Crystal  Symmetry  System  Theory  Remark  Result  observed
tin silicide SnSi2  No. 141  -  PBEsol on HSE06 bands + SOC  doubtful  isotropically averaged electron mobility μe at 300 K 1669 cm² V⁻¹ s⁻¹; μe,∥c (300 K) 1001 cm² V⁻¹ s⁻¹; mean mobility of electrons parallel to the strained plane at T = 300 K 1502 cm² V⁻¹ s⁻¹; μh,c (300 K) 3984 cm² V⁻¹ s⁻¹  -
InGaSSe  No. 8  -1.5% biaxial strain in the (001) plane  PBEsol on HSE06 bands + SOC  -  isotropically averaged electron mobility μe at 300 K 180.2 cm² V⁻¹ s⁻¹; mean mobility of electrons parallel to the strained plane at T = 300 K 199.2 cm² V⁻¹ s⁻¹; electron mobility perpendicular to the strained plane at 300 K 142.1 cm² V⁻¹ s⁻¹; isotropically averaged hole mobility (T = 300 K) 59.80 cm² V⁻¹ s⁻¹; average μh in the strain plane at 300 K 77.92 cm² V⁻¹ s⁻¹; hole mobility μ⊥ at 300 K (perpendicular to the strain plane) 23.58 cm² V⁻¹ s⁻¹  -
B2PAs  P-4m2  -1.2% uniaxial strain along [100]  PBEsol on HSE06 bands + SOC  doubtful  isotropically averaged electron mobility μe at 300 K 805.2 cm² V⁻¹ s⁻¹; μe along the stress axis at 300 K 566.1 cm² V⁻¹ s⁻¹; average μe perpendicular to the stress direction at T = 300 K 924.7 cm² V⁻¹ s⁻¹; isotropically averaged hole mobility (T = 300 K) 3442 cm² V⁻¹ s⁻¹; μp (∥ stress, 300 K) 6147 cm² V⁻¹ s⁻¹; mean transverse hole mobility μh (⊥ loading axis, T = 300 K) 2090 cm² V⁻¹ s⁻¹  -
cadmoselite (CdSe)  -  at 2 GPa  PBEsol on HSE06 bands + SOC  -  isotropically averaged electron mobility μe at 300 K 741.8 cm² V⁻¹ s⁻¹; basal-plane electron mobility at 300 K 745.2 cm² V⁻¹ s⁻¹; μe,∥c (300 K) 734.9 cm² V⁻¹ s⁻¹; isotropically averaged hole mobility (T = 300 K) 44.23 cm² V⁻¹ s⁻¹; μh (⊥ c, 300 K) 48.19 cm² V⁻¹ s⁻¹; μh,c (300 K) 36.32 cm² V⁻¹ s⁻¹  CdSe (P63mc) at ambient pressure: electron mobility 650 cm²/(V s) (295 K), electron mobility 650 cm²/(V s) (298 K), hole mobility 50 cm²/(V s) (300 K)
Zr-Au-In compound ZrAuIn  No. 216  -  PBEsol on HSE06 bands + SOC  -  isotropically averaged electron mobility μe at 300 K 494.2 cm² V⁻¹ s⁻¹  -
indium gallium phosphide In2GaP3  No. 119  at 2 GPa  PBEsol on HSE06 bands + SOC  -  isotropically averaged electron mobility μe at 300 K 2857 cm² V⁻¹ s⁻¹; basal-plane electron mobility at 300 K 2967 cm² V⁻¹ s⁻¹; μe,∥c (300 K) 2638 cm² V⁻¹ s⁻¹; isotropically averaged hole mobility (T = 300 K) 277.6 cm² V⁻¹ s⁻¹; μh (⊥ c, 300 K) 293.8 cm² V⁻¹ s⁻¹; μh,c (300 K) 245.4 cm² V⁻¹ s⁻¹  -
Zn3S2Se  No. 119  -1% biaxial strain in the (100) plane  PBEsol on HSE06 bands + SOC  -  isotropically averaged electron mobility μe at 300 K 509.4 cm² V⁻¹ s⁻¹; mean mobility of electrons parallel to the strained plane at T = 300 K 505.2 cm² V⁻¹ s⁻¹; electron mobility perpendicular to the strained plane at 300 K 517.8 cm² V⁻¹ s⁻¹; isotropically averaged hole mobility (T = 300 K) 69.50 cm² V⁻¹ s⁻¹; average μh in the strain plane at 300 K 89.15 cm² V⁻¹ s⁻¹; hole mobility μ⊥ at 300 K (perpendicular to the strain plane) 30.21 cm² V⁻¹ s⁻¹  -
gallium aluminum nitride GaAl2N3  No. 44  +0.75% uniaxial strain along [001]  PBEsol on HSE06 bands + SOC  -  isotropically averaged electron mobility μe at 300 K 540.7 cm² V⁻¹ s⁻¹; μe along the stress axis at 300 K 625.4 cm² V⁻¹ s⁻¹; average μe perpendicular to the stress direction at T = 300 K 498.4 cm² V⁻¹ s⁻¹; isotropically averaged hole mobility (T = 300 K) 45.49 cm² V⁻¹ s⁻¹; μp (∥ stress, 300 K) 28.90 cm² V⁻¹ s⁻¹; mean transverse hole mobility μh (⊥ loading axis, T = 300 K) 53.78 cm² V⁻¹ s⁻¹  -